Q: What does MACE-MPA-0 (machine-learned potential) give for SnSiO4 in Cmmm?
A: The volume is 10 Å³/atom.

In experiments on O2Si (P3221), the volume is 12.58 Å³/atom (diffraction).
Q: What does r2SCAN+D4 give for quartz (O<sub>2</sub>Si) in P3<sub>2</sub>21, #154?
A: The volume is 12 Å³/atom.

Q: What does r2SCAN meta-GGA give for Al5Ga in C2?
A: The density of states within about 0.4 eV of the Fermi level is 0.198 states/eV per atom and the highest zone-centre vibration of the computed cell is 429.0 cm⁻¹.

Q: What does PET-OMAD-S (machine-learned potential) give for orthorhombic MoNb<sub>2</sub>Ta in Pmmm, #47 (with the lattice vectors of Nb<sub>2</sub>WMo) (remark: without LO-TO splitting)?
A: The top optical phonon is 246 cm-1.

Q: What does DFT (PBEsol) give for monoclinic Au<sub>2</sub>Cs<sub>3</sub>P<sub>2</sub>Rb in Pm, #6 (+1.5% biaxial strain parallel to (001))?
A: The computed smallest direct gap is 0.757 eV.

Q: What does HSE06 hybrid DFT give for trigonal CdHgTe<sub>2</sub> in P3m1, #156?
A: The energy of formation is -0.4 eV/atom.

Q: What does MS1 give for monoclinic AgAsAuCs<sub>4</sub>P in Cm, #8?
A: The volume is 37 Å³/atom.

Task: estimate the HSE06 hybrid DFT result for ilmenite-type MnNiO<sub>3</sub> in R-3, #148 (-3% biaxial strain parallel to (0001)) (remark: without LO-TO splitting).
Answer: top optical phonon 732 cm-1

Q: What does DFT (PBEsol) give for cubic F<sub>6</sub>HfZn in Fm-3m, #225 (remark: doubtful)?
A: The hole mass (harmonic mean over directions) is 1.176 m_e.

Task: estimate the HISS result for tetragonal Ir<sub>5</sub>Mn<sub>2</sub>RuV<sub>4</sub> in I4/mmm, #139.
Answer: density of states within about 0.4 eV of the Fermi level 0.304 states/eV per atom, spin polarisation near the Fermi level 93.25 % and largest spin moment on one atom 4.307 μB

Q: What does r2SCAN meta-GGA give for Cd2Zn5STe6 in R3m (remark: without LO-TO splitting)?
A: The top optical phonon is 308 cm-1.

Q: What does SevenNet-0 (machine-learned potential) give for rhombohedral FeMn<sub>3</sub>Sc<sub>2</sub> in R-3m, #166?
A: The shear modulus (Hill average) is 45.31 GPa, the Young's modulus (Hill average) is 123.9 GPa, the elastic constant C11 is 219.5 GPa, the elastic constant C12 is 133.5 GPa, the elastic constant C13 is 119.3 GPa and the elastic constant C33 is 220.9 GPa.